crystal  symmetry  system  theory  remark  result  measured
Ba1 Pt2 Te3  P4<sub>1</sub>2<sub>1</sub>2  -  DFT (LDA)  doubtful: it includes the strain energy of another functional's geometry  formation energy per atom -0.6 eV atom⁻¹  -
V13Co3  P4/mmm  -  DFT (LDA)  doubtful: it includes the strain energy of another functional's geometry  formation energy per atom -0.1 eV atom⁻¹  -
Ti2Cl3I3  Amm2  +1% uniaxial strain along [100], other dimensions held  PBE+D3(BJ)  -  mean NN distance 2.549 Å; shortest bond length from Ti to its first coordination sphere 2.418 Å; longest Ti bond length in the first coordination shell 3.118 Å  -
Co2Ga2SiO8  C2/m  -  DFT (r2SCAN)  -  magnetization M 0.0 μB per atom  -
In6GaSb7  R3m  -  DFT-PBE  -  cell volume per atom 36 Å³/atom  -
Ru1 S4 V1  P2<sub>1</sub>/c  under an applied pressure of 5 GPa  PET-OMat-S (machine-learned potential)  -  cell volume per atom 15 Å³/atom  -
zircon-type LaPO<sub>4</sub>  -  -  DFT-PBEsol  -  density 4.766 g/cm3; mean NN distance 1.703 Å; unit-cell edge length a 7.200 Å; c lattice constant 6.289 Å; mean La-site bond distance (CN = 8) 2.482 Å  LaPO4 (monazite, P21/c): density = 5.08 g/cm³ (calculated from cell)
Al1 As2 Ga2 P1  Imm2  (001) plane strained biaxially by +0.5%  PET-OMat-S (machine-learned potential)  -  strain energy 0.394 meV per atom; mean in-plane normal stress in the tension-positive convention 0.544 GPa  -
hcp Pt  P6<sub>3</sub>/mmc  -  DFT (r2SCAN)  -  cell volume per atom 15 Å³/atom  Pt (Fm-3m): volume = 15.09 Å³/atom (diffraction)
Ni1 Pt1 Ru2  P2/m  -  DFT-PBE  -  unit-cell edge length a 4.602 Å; b-axis length 2.692 Å; c lattice constant 4.653 Å; density 13.89 g/cm3; mean NN distance 2.666 Å; ∠(a, c) of the conventional cell 108.9 degrees  -
Mo1 Si8 Ti3  C222  -  CHGNet 0.3.0 (machine-learned potential)  -  cell volume per atom 14 Å³/atom  -
In2 O6 Sn1 Zn1  P-6m2  -  HSEsol  -  calculated energy band gap 0.2 eV  -